DFT results

When tetragonal TiHf5N6 in P4/mmm (+2% uniaxial strain along [100]) is calculated with DFT-PBEsol, the average volume per atom is 11.1 Å³ per atom.

When triclinic SiO2 (silicon dioxide) in P1 is calculated with non-SCC DFTB (tight binding), the average volume per atom is 16.2 Å³ per atom. Experimentally, it has a volume of 14.74 Å³/atom (diffraction).

We ran SevenNet-0 (machine-learned potential) on cubic SrTiO3 in Pm-3m and found that its average volume per atom is 12.3 Å³ per atom. Experimentally, it has a volume of 11.85 Å³/atom (diffraction).

When trigonal ordered W0.75Mo0.25S0.5Se1.5 in P3m1 is calculated with PET-OMAD-S+D3(BJ) (machine-learned potential), the average volume per atom is 18.2 Å³ per atom.

When B20 iron monosilicide (at 8 GPa) is calculated with DFT (r2SCAN), the average volume per atom is 10.5 Å³ per atom.

We ran rigid-ion Morse (force field) on tetragonal ordered SrZr0.5Ti0.5O3 in P4/mmm and found that its average volume per atom is 13.3 Å³ per atom.

When fluorite-type nickel disilicide (at 12 GPa) is calculated with GFN1-xTB (tight binding), the average volume per atom is 13.6 Å³ per atom. Experiment gives NiSi2 (Fm-3m) at ambient pressure a volume of 13.17 Å³/atom (diffraction).

We ran rigid-ion Morse (force field) on monoclinic TiGe3O8 in C2/m and found that its average volume per atom is 9.7 Å³ per atom.